Simulation summary

crystal & symmetry & case & method & result & experiment \\
\hline
Ca$_2$Pb$_3$Sn$_2$Sb (calcium lead tin antimonide) & P$\bar{4}$m2 & - & DFT-LDA & calculated energy band gap 0.00 eV & - \\
C4 Ge5 Si3 & Pm & - & GFN1-xTB (tight binding) & B$_0$ 109 GPa & - \\
β-Sn$_3$N$_4$ & - & (0001) surface plane, film thickness 6.9 Å & GGA-PBEsol & EA 5.06 eV & - \\
Ba$_2$Pd$_4$BiAs$_3$ (barium palladium bismuth arsenide) & I4mm & - & SevenNet-0 (machine-learned potential) & atomic volume 25.0 Å3/atom & - \\
Cd4 Mg1 Se3 Te2 & Cm & neutral $\mathrm{v_{Se}}$ (next to 4 Cd), pure-element reservoirs, 30-atom supercell & GGA-PBEsol & E$_f$ 2.68 eV & - \\
intermetallic V$_2$W$_3$ & C2/m & - & GGA-PBEsol & minimum atomic pair distance r$_{min}$ 2.597 Å & - \\
In3 P1 Sb2 & Imm2 & (010) surface plane, film thickness 20.1 Å & GGA-PBEsol & ionisation energy 4.56 eV & - \\
D019 YAl3 & P63/mmc & (0001) surface, 9.1 Å film & r2SCAN meta-GGA & work function 3.87 eV & - \\
CdHgZn$_2$S$_4$ (cadmium mercury zinc sulfide) & Cm & (010) surface plane, film thickness 9.9 Å & GGA-PBEsol & surface energy γ 0.31 J m⁻² & - \\
Ge2SSe & Pmc21 & - & DFT-LDA & calculated minimum direct energy gap 1.030 eV & Ge2SSe (alloy, Pnma): smallest direct gap 1.38 eV (polarised absorption and photoreflectance) \\
intermetallic NiAl & - & film with its surfaces parallel to the (110) planes, approximately 12 Å thick & GGA-PBE & a 2.893 Å; unit cell dimension b 4.091 Å; average nearest-neighbor distance 2.474 Å; thickness d from the bottommost to the topmost atom 10.39 Å & - \\
BiSb3Se4Te2 & P1 & Sn substituting for Sb (site 1 of 3), 1 in 9 & PBE+D3(BJ) & a 4.120 Å; unit cell dimension b 7.168 Å; cell parameter along the c axis 9.914 Å; mean dopant–neighbour distance over the 3 closest atoms 2.821 Å; volumetric strain based on volume per atom -0.620 % & - \\